First-principles data

| formula | symmetry | system | theory | result | expt. |
|---|---|---|---|---|---|
| TaTe2 | #160 | - | r2SCAN+D4 | ρ_calc 8.62 g/cc; formation energy with respect to competing phases 17 meV/atom | TaTe2 (C2/m): density = 9.4 g/cm³ |
| Ag2MgSn2Cl8 | #2 | - | r2SCAN+rVV10 | bulk elastic modulus 26 GPa | - |
| K16CoMo7O32 | #6 | - | r2SCAN+U | rigidity modulus 11 GPa; Young's modulus 29 GPa | - |
| KNaCdTe2 | #62 | - | r2SCAN+rVV10 | net magnetization 0.00 μB per atom | - |
| Nb2O3 | #123 | - | DFT (r2SCAN) | rigidity modulus 69 GPa; Young's modulus 185 GPa | - |
| Pd5AuSn2 | #65 | - | DFT (r2SCAN) | net magnetization 0.00 μB per atom | - |
| MgTi4C3N2 | #166 | - | DFT (r2SCAN) | average volume per atom 10.0 Å3/atom | - |
| BaLaHOF2 | P21/m | K on Ba's site | the study of a defect (r2SCAN+rVV10, against HSE06's band edges) | formation energy of the dopant with the Fermi level at midgap 1.27 eV | - |
| KVF6 | R-3m | - | DFT (r2SCAN) | rigidity modulus 11 GPa; Young's modulus 28 GPa | - |
| Al6As4S3 | #36 | (310) facet | r2SCAN+rVV10 | specific surface energy 0.76 J m-2 | - |
| La2ZrO5 | Pnma | - | PBEsol ΔSCF, scaled to measurement | est. first 4f-to-5d transition energy of Ce(III) in absorption 2.44 eV | - |
| Bi2O3 | #227 | - | hybrid DFT (HSE06) | calculated Eg 3.80 eV | Bi2O3 (α, P21/c): band gap = 2.84 eV (powder) |
| Zr4As2O13 | #5 | (20-1) facet | DFT (r2SCAN) | ionisation energy 7.78 eV | - |
| Zr12Si8SeS3 | #11 | - | DFT (r2SCAN) | net magnetization 0.00 μB per atom | - |
| CaYAlGeO6 | #7 | - | hybrid DFT (HSE06) | average volume per atom 10.2 Å3/atom | - |
| Cd2ZnTe3 | #9 | - | r2SCAN+rVV10 | ρ_calc 5.77 g/cc; formation energy with respect to competing phases 4 meV/atom; cohesive energy per atom 2.49 eV/atom | - |